Q: What does rVV10 give for lithium niobate-type TiFeO₃?
A: The largest spin moment on one atom is 3.251 μB.
Measurements on TiFeO3 (ilmenite, R-3) find an ordered moment of 4 μB (for Fe).

Task: estimate the DFT-PBEsol result for YMoSi (P4/nmm).
Answer: largest spin moment on one atom 0.018 μB

Task: estimate the DFT-PBEsol result for hexagonal CsGdO₂ (#194).
Answer: largest spin moment on one atom 6.861 μB

Q: What does DFT-HSE06 give for rhombohedral CsOsF₆ (#148) (+1.5% axial strain in the [11̄00] direction)?
A: The largest spin moment on one atom is 1.728 μB, the energy relative to the unstrained cell is 0.175 meV/atom and the uniaxial stress, positive in tension is 0.252 GPa.

Q: What does DFT-PBEsol give for Ni₂SiO₄ spinel?
A: The largest spin moment on one atom is 1.577 μB.
Experiment gives Ni2SiO4 (Pnma) an ordered moment of 2.08 μB (for Ni, the larger of two sites' moments, at 2 K, by neutron diffraction, on a powder).

Q: What does mTASK give for rhombohedral ErOF?
A: The largest spin moment on one atom is 2.845 μB.

Q: What does revTPSS give for rhombohedral SrVF₆ (#166) (+2% isotropic strain within the (112̄0) plane)?
A: The largest spin moment on one atom is 0.921 μB.

Q: What does PBEsol+U give for tetragonal KFeI₄ (#81)?
A: The largest spin moment on one atom is 3.812 μB.

Q: What does r2SCAN+rVV10 give for CuNiGe3O8 (Cm) (-2.25% biaxial strain in the (100) plane, other dimensions held)?
A: The largest spin moment on one atom is 1.664 μB, the energy relative to the unstrained cell is 17.16 meV/atom and the mean in-plane stress, positive in tension is -12.64 GPa.

Task: estimate the DFT (LDA) result for monoclinic NiFBr (#11).
Answer: largest spin moment on one atom 1.476 μB

Task: estimate the DFT-PBEsol result for monoclinic MgMn₃OTe₃ (#5) (remark: doubtful).
Answer: largest spin moment on one atom 3.751 μB

Q: What does BLYP+D3 give for alpha-oxygen (O)?
A: The largest spin moment on one atom is 1.000 μB.

Q: What does HISS give for tetragonal BaNi₂Pb₂O₇ (#139) (keeping the BaNi₂Sn₂O₇ lattice)?
A: The largest spin moment on one atom is 1.772 μB.

Q: What does DFT-PBEsol give for rhombohedral PdNiF₆ (#148) ([0001], [112̄0] shear strain component = +0.75%)?
A: The largest spin moment on one atom is 1.547 μB, the energy relative to the unstrained cell is 0.121 meV/atom and the shear stress is 0.441 GPa.

Q: What does DFT-PBEsol give for CrSbF6 (R-3) (on the lattice of MoSbF6) (remark: doubtful: two programs disagree under PBEsol)?
A: The largest spin moment on one atom is 2.527 μB.

Q: What does LAK give for orthorhombic MgMn₃STe₃ (#38) (remark: not the ground state)?
A: The largest spin moment on one atom is 4.499 μB.

Task: estimate the r2SCAN+rVV10 result for tetragonal Sr₂Mn₂OTe₂F₂ (#139) (-0.5% axial strain in the [110] direction).
Answer: largest spin moment on one atom 4.124 μB, energy relative to the unstrained cell 0.151 meV/atom and uniaxial stress, positive in tension -0.497 GPa

Q: What does HISS give for monoclinic CaFeOS (#4) (-2.4% isotropic strain within the (100) plane)?
A: The largest spin moment on one atom is 3.342 μB, the energy relative to the unstrained cell is 9.585 meV/atom and the mean in-plane stress, positive in tension is -3.623 GPa.

Q: What does DFT-HSE06 give for V2SiO5 (I41/amd) (-3% uniaxial strain along [001])?
A: The largest spin moment on one atom is 1.881 μB.

Task: estimate the HISS result for tetragonal SmAs₂O₄Br (#123).
Answer: largest spin moment on one atom 4.936 μB

Task: estimate the r2SCAN+rVV10 result for tetragonal MgNiO₂ (#123).
Answer: largest spin moment on one atom 1.701 μB

Task: estimate the DFT (LDA) result for rhombohedral NiZrO₃ (#148) (+1.5% isotropic strain within the (101̄0) plane).
Answer: largest spin moment on one atom 1.515 μB

Q: What does HISS give for orthorhombic TbSBr (#59) (remark: not the ground state)?
A: The largest spin moment on one atom is 5.988 μB.

Task: estimate the r2SCAN+SOC result for Mn2FePd (Pmm2) (at 4 GPa).
Answer: largest spin moment on one atom 3.858 μB and largest orbital moment on one atom, in size 0.052 μB

Task: estimate the DFT (LDA) result for CdI2-type VI₂ (+3% uniaxial deformation along [11̄00], cell otherwise fixed).
Answer: largest spin moment on one atom 2.677 μB, energy relative to the unstrained cell 5.660 meV/atom and uniaxial stress, positive in tension 1.983 GPa

Q: What does DFT-PBEsol give for trigonal BaRhAsO₆ (#149)?
A: The largest spin moment on one atom is 0.891 μB.

Q: What does DFT-HSE06 give for monoclinic NiWO₄ ((100) in-plane biaxial strain of +3%, no out-of-plane cell relaxation) (remark: not the ground state)?
A: The largest spin moment on one atom is 1.779 μB, the energy relative to the unstrained cell is 22.73 meV/atom and the mean in-plane stress, positive in tension is 10.68 GPa.
Measurements on NiWO4 (P2/c) find an ordered moment of 2.25 μB (for Ni, by neutron diffraction, on a single crystal).

Task: estimate the mBEEF result for orthorhombic ScFeO₃ (#38) (keeping the TiFeO₃ lattice).
Answer: largest spin moment on one atom 4.085 μB
When unstrained ScFeO3 (R3c) is measured, the ordered moment is 3.71 μB (for Fe, 5 K, neutron powder diffraction).

Task: estimate the DFT-HSE06 result for orthorhombic VAu₅ (#38).
Answer: largest spin moment on one atom 2.698 μB

Q: What does PBEsol+U give for tetragonal LiFeBr₄ (#82)?
A: The largest spin moment on one atom is 3.881 μB.

Q: What does DFT-r2SCAN give for ilmenite-type MnSnO3 (R-3) (remark: not the ground state)?
A: The largest spin moment on one atom is 4.353 μB.

Q: What does HISS give for NiSnO3 (R-3)?
A: The largest spin moment on one atom is 1.781 μB.